{"formula": "6H-ZnS", "xc": "PET-OMat-S (machine-learned potential)", "volume per atom [A^3/atom]": 20, "experimental value": "ZnS (16-layer polytype, P63mc): volume = 19.78 Å³/atom (diffraction)"}